First-principles data

As2S3 [Pnma] | HSE06+D3(BJ) | calculated Eg (direct): 1.827 eV [measured: As2S3 (phase not stated): smallest direct gap 2.8 eV (single crystal, absorption)]
LiCuTe [F-43m] | DFT-r2SCAN | calculated Eg (direct): 1.551 eV
Ag2PbSnS2Se2 [C2] | DFT-HSE06 | calculated Eg (direct): 2.252 eV
ordered InP0.875As0.125 [P3m1] | HSEsol | calculated Eg (direct): 1.036 eV
Mg2SeTe [P4/mmm] | DFT-HSE06 | calculated Eg (direct): 1.668 eV
B3N2P [I-4m2], -2.4% uniaxial strain along [110], other dimensions held | r2SCANh | calculated Eg (direct): 2.482 eV
Ba3SnTi2O9 [P-3m1] | mBJ | calculated Eg (direct): 3.453 eV
YScAlN3 [P3m1], -0.8% uniaxial strain along [1-100] | DFT-HSE06 | calculated Eg (direct): 2.632 eV
Mg2Cd2BeSe5 [Imm2] | DFT-HSE06 | calculated Eg (direct): 2.432 eV | hole conductivity effective mass (directional harmonic mean): 0.649 mₑ | G_Hill: 20.43 GPa | Hill Young's modulus EH: 54.26 GPa | Poisson's ratio νH in the Hill approximation: 0.328 | speed of sound (longitudinal, polycrystalline): 4.233 km s⁻¹
CaSiTeO6 [P312] | HISS+SOC | calculated Eg (direct): 6.735 eV
SrMg3O4 [Pm-3m] | DFT-HSE06 | calculated Eg (direct): 3.781 eV
RuIn3 [P42/mnm], +0.8% uniaxial strain along [110] | HISS | calculated Eg (direct): 1.191 eV | total energy per atom referenced to zero strain: 0.663 meV atom⁻¹ | uniaxial stress (tension positive): 1.209 GPa
AgZnVSO3 [P1] | DFT (LDA) | calculated Eg (direct): 1.452 eV
InAl4NAs4 [R3m] | DFT-HSE06 | calculated Eg (direct): 0.498 eV
Sr2ZnS2F2 [P-4m2] | DFT-r2SCAN | calculated Eg (direct): 3.140 eV
SrTe [P6_3/mmc], +2.4% uniaxial strain along [11-20] | DFT-HSE06 | calculated Eg (direct): 2.909 eV [measured: unstrained SrTe (Fm-3m): smallest direct gap 3.6 eV (optical spectroscopy)]